compound & symmetry & method & result & experimental value \\
\hline
Ba$_4$As$_2$S & I-42d & hybrid DFT (HSE06) & theoretical smallest valence-to-conduction band separation at the same k-point 1.79 eV; theoretical E$_g$^SOC 1.72 eV & - \\
pyrochlore La$_2$Sn$_2$O$_7$ & - & hybrid DFT (HSE06) & theoretical smallest valence-to-conduction band separation at the same k-point 4.40 eV; theoretical E$_g$^SOC 4.39 eV; theoretical minimum direct band gap with spin-orbit coupling 4.39 eV & band gap 4.3 eV (pyrochlore), band gap 4.5 eV (pyrochlore) \\
Li$_2$EuGeO$_4$ & I-42m & DFT (r2SCAN) & theoretical smallest valence-to-conduction band separation at the same k-point 0.22 eV & - \\
HgRuF$_5$ & C2/c & hybrid DFT (HSE06) & theoretical smallest valence-to-conduction band separation at the same k-point 1.70 eV & - \\
8H polytype of CdI$_2$ & P3m1 & hybrid DFT (HSE06) & theoretical smallest valence-to-conduction band separation at the same k-point 3.39 eV; theoretical E$_g$^SOC 2.89 eV; theoretical minimum direct band gap with spin-orbit coupling 3.14 eV & CdI2 (P63mc): smallest direct gap 3.8 eV (at an unstated temperature, by optical reflectivity, on a single crystal), band gap 3.2 eV (an indirect gap, at an unstated temperature, by optical absorption, on a single crystal) \\
Mg$_3$AsP & P2$_1$/m & hybrid DFT (HSE06) & theoretical smallest valence-to-conduction band separation at the same k-point 2.23 eV; theoretical E$_g$^SOC 2.16 eV & - \\
Fr$_3$O$_4$At & Imm2 & r2SCAN+rVV10 & theoretical smallest valence-to-conduction band separation at the same k-point 2.29 eV; theoretical E$_g$^SOC 2.08 eV; theoretical minimum direct band gap with spin-orbit coupling 2.13 eV & - \\
cubic Cs$_2$NaLaBr$_6$ & - & hybrid DFT (HSE06) & theoretical smallest valence-to-conduction band separation at the same k-point 5.51 eV; theoretical E$_g$^SOC 5.38 eV; theoretical minimum direct band gap with spin-orbit coupling 5.38 eV & - \\
Cs$_2$Co$_2$PaO$_6$ & P2$_1$/m & r2SCAN+U & theoretical smallest valence-to-conduction band separation at the same k-point 1.79 eV; theoretical E$_g$^SOC 1.45 eV & - \\
In2SeS & R3m & hybrid DFT (HSE06) & theoretical smallest valence-to-conduction band separation at the same k-point 1.19 eV; theoretical E$_g$^SOC 0.50 eV; theoretical minimum direct band gap with spin-orbit coupling 1.17 eV & - \\
CuCo2FeCr8S16 & R3m & hybrid DFT (HSE06) & theoretical smallest valence-to-conduction band separation at the same k-point 1.36 eV & - \\
In2Se5 & I4/m & hybrid DFT (HSE06) & theoretical smallest valence-to-conduction band separation at the same k-point 2.15 eV; theoretical E$_g$^SOC 1.93 eV & - \\
MgTa$_2$Rh$_3$Sb$_3$ & Cc & hybrid DFT (HSE06) & theoretical smallest valence-to-conduction band separation at the same k-point 1.65 eV; theoretical E$_g$^SOC 1.46 eV; theoretical minimum direct band gap with spin-orbit coupling 1.57 eV & - \\
RbLiPaCl$_6$ & P-31c & hybrid DFT (HSE06) & theoretical smallest valence-to-conduction band separation at the same k-point 3.46 eV & - \\
Cs$_2$TlMn$_2$Cl$_7$ & I4/mmm & hybrid DFT (HSE06) & theoretical smallest valence-to-conduction band separation at the same k-point 5.50 eV; theoretical E$_g$^SOC 5.08 eV & - \\
Pb$_2$MgO$_2$Cl$_2$ & C2/m & hybrid DFT (HSE06) & theoretical smallest valence-to-conduction band separation at the same k-point 3.74 eV; theoretical E$_g$^SOC 3.49 eV; theoretical minimum direct band gap with spin-orbit coupling 3.58 eV & - \\